Relaxed structures from a DFT study of wurtzite CdSe (P63mc) with Cl on 2.78% of the Se sites (4.9×10²⁰ cm⁻³); periodic array of neutral dopants, at the undoped r2SCAN+rVV10 lattice

They can include metastable forms, forms that only their symmetry keeps from distorting, and reference structures, such as a clean host or a free molecule. Many lattices were held, and may come from another functional.

A doped cell (36 Cd, 1 Cl and 35 Se atoms), relaxed in r2SCAN on the undoped crystal's lattice:
72
Lattice="6.4744 -11.2141 0 -6.4744 -11.2141 0 0 0 -14.0861" pbc="T T T"
Cd 0 -12.46 -14.081
Se -2.179 -16.217 -11.454
Se 2.18 -16.216 -11.454
Se -4.342 -12.471 -11.454
Se 4.344 -12.47 -11.454
Se -2.16 -8.695 -11.455
Se 2.165 -8.695 -11.455
Se 0 -4.985 -11.452
Cl 0.004 -19.938 -11.438
Se 0.001 -12.461 -11.439
Cd -2.162 -13.71 -10.576
Cd 2.164 -13.709 -10.576
Cd 0.003 -9.963 -10.576
Cd 0.001 -17.301 -10.522
Cd -4.186 -10.042 -10.521
Cd 4.193 -10.04 -10.522
Cd -2.136 -6.219 -10.524
Cd 2.137 -6.219 -10.525
Cd 0.001 -2.52 -10.524
Se 0 -17.466 -7.916
Se -2.158 -13.707 -7.933
Se 2.159 -13.707 -7.933
Se -4.335 -9.959 -7.916
Se 0.001 -9.968 -7.933
Se 4.338 -9.957 -7.917
Se -2.162 -6.234 -7.896
Se 2.161 -6.232 -7.897
Se 0 -2.49 -7.897
Cd 0.001 -12.461 -7.054
Cd 0.002 -19.935 -6.983
Cd -2.155 -16.191 -7.038
Cd 2.155 -16.19 -7.037
Cd -4.307 -12.463 -7.038
Cd 4.308 -12.461 -7.039
Cd -2.153 -8.731 -7.038
Cd 2.155 -8.73 -7.039
Cd -0.001 -4.985 -7.034
Se 0.002 -19.936 -4.35
Se -2.15 -16.199 -4.395
Se 2.15 -16.198 -4.395
Se -4.314 -12.452 -4.396
Se 0 -12.46 -4.412
Se 4.313 -12.45 -4.396
Se -2.162 -8.729 -4.395
Se 2.164 -8.728 -4.396
Se -0.001 -4.984 -4.397
Cd 0 -17.433 -3.497
Cd -2.155 -13.703 -3.535
Cd 2.155 -13.703 -3.535
Cd -4.305 -9.974 -3.496
Cd 0.002 -9.972 -3.535
Cd 4.308 -9.971 -3.496
Cd -2.16 -6.231 -3.544
Cd 2.159 -6.23 -3.544
Cd -0.001 -2.49 -3.544
Se -2.151 -13.702 -0.886
Se 2.152 -13.702 -0.886
Se 0.002 -9.976 -0.886
Se -2.152 -6.227 -0.896
Se 2.152 -6.225 -0.896
Se 0 -2.498 -0.896
Se 0 -17.427 -0.834
Se -4.3 -9.977 -0.833
Se 4.301 -9.976 -0.834
Cd 0.001 -19.936 -0.142
Cd -2.186 -16.186 -0.018
Cd 2.187 -16.185 -0.018
Cd -4.318 -12.492 -0.017
Cd 4.319 -12.49 -0.017
Cd -2.131 -8.704 -0.017
Cd 2.134 -8.702 -0.018
Cd -0.001 -4.983 -0.015
